Computed values

PBE run on PbSb2O6-type strontium metaantimonate (space group P-31m), (11-20) surface plane, film thickness 8.1 Å finished: valence band maximum below the vacuum level = 7.07 eV
PBE+D3(BJ) run on diantimony triselenide (space group Pnma), freestanding sheet, 3 monolayers finished: valence band maximum below the vacuum level = 4.96 eV; vs observed: Sb2Se3 (orthorhombic, Pbnm setting, Pnma): ionisation energy 5.13 eV ((100) face, XPS valence band edge and secondary electron cut-off)
LDA run on Cr4SO3Br4, freestanding sheet finished: largest on-site spin moment = 2.821 μ_B, enthalpy of mixing from the two-dimensional end members CrSBr and CrOBr of the same structure type = 89.39 meV per atom
PBE run on Ge2STe (space group Cm), (010) surface plane, film thickness 8.1 Å finished: electron affinity χ = 4.00 eV
PBEsol+U run on Cs2FeCdC6N6 (space group Fm-3m), V_Cs^{0} defect, supercell size: 32 atoms finished: total spin magnetic moment of the cell = 1 μ_B, largest on-site spin moment = 0.498 μ_B
PBEsol run on ditantalum pentoxide (space group Pmmn), (010) surface plane, film thickness 19.7 Å finished: valence band maximum below the vacuum level = 5.68 eV
PBEsol run on Th3Rh3Al2Ga (space group Amm2) finished: E_form = -0.89 eV/atom
PBE0@PBE run on SnSiS2Se2 (space group P1) finished: calculated E_gap = 3.33 eV
PBEsol run on rutile VO2 (space group P42/mnm), (001) surface, 5.6 Å film finished: average nearest-neighbour interatomic distance = 1.773 angstrom, film thickness (nucleus to nucleus) = 4.415 angstrom, shortest interatomic distance = 1.738 angstrom
RPBE run on MgHg3Te4 (space group P-43m) finished: enthalpy of mixing ΔH_mix from the F-43m end members MgTe and HgTe = -0.061 meV per atom
MEAM (force field) run on TiAl2 (space group Cmmm), (010) surface, 6.1 Å film finished: surface energy per unit area = 1.93 J m⁻²
PBEsol run on BaFe2OS2 (space group Pmmn) (remark: doubtful) finished: DOS spin polarization near EF = -46.83 %
revPBE run on FeAl (space group Pm-3m), neutral Al-on-Fe antisite, 32-atom cell, Fe-rich (remark: doubtful: it includes the strain energy of another functional's geometry) finished: formation energy = 1.23 eV
PBE run on Cd2Sn2As3P (space group C2) finished: VRH shear modulus G = 23.93 GPa, Young's modulus (Voigt–Reuss–Hill average) = 61.83 GPa, highest Γ-point phonon frequency of the simulation cell = 299.6 cm⁻¹, enthalpy of mixing ΔH_mix from the I-42d end members CdSnAs2 and CdSnP2 = 2.213 meV per atom, Poisson's ratio (Hill) = 0.292, longitudinal sound speed in the polycrystalline material = 3.949 km s⁻¹
PBE run on WAlAs (space group I4mm) (remark: doubtful: it includes the strain energy of another functional's geometry) finished: E_form = -0.07 eV/atom
LDA run on CoPtSi4 (space group R-3m), (11-20) surface plane, film thickness 5.8 Å finished: electronic density of states near the Fermi level (within about 0.2 eV) = 0.490 states/eV per atom
r2SCAN run on Zr3TiN4 (space group P4/mmm), P substituting for N (next to 1 Ti and 5 Zr), 1 in 16 finished: cell parameter a = 3.241 angstrom, cell length c = 9.096 angstrom, mean dopant-site bond length (CN = 6) = 2.409 angstrom, per-atom volume change ΔV/V0 = 3.526 %
LDA run on δ-tungsten mononitride, (11-20) surface plane, film thickness 10.0 Å finished: vacuum work function = 4.76 eV; vs observed: WN (phase not stated): work function 5 eV
PBE run on Al3In3Ga2P2As6 (space group Pm) finished: me* = 0.05 m0
RPBE run on sinoite (disilicon dinitride oxide), V_Si^{0} defect, 30-atom supercell, elemental reference states (remark: doubtful: it includes the strain energy of another functional's geometry) finished: formation energy = 12.15 eV
PBE run on GeSb2Se2Te2 (space group R3m), sheet, 2 layers (remark: doubtful) finished: electron affinity χ = 5.52 eV
PBEsol run on hexagonal-diamond germanium, (0001) biaxial strain, ε∥ = +1.5% finished: cell parameter a = 4.068 angstrom, cell length c = 6.570 angstrom; vs observed: Ge (P63/mmc): a = 3.986, c = 6.577 Å (nanostructure, synchrotron X-ray diffraction)
PET-OMat-S (machine-learned potential) run on Na6ZnSe3S (space group P6_3mc) finished: Debye temperature from elastic constants = 226.8 K
MACE-MPA-0 (machine-learned potential) run on Ga2LuAlO6 (space group R3) finished: E_form = -2.69 eV/atom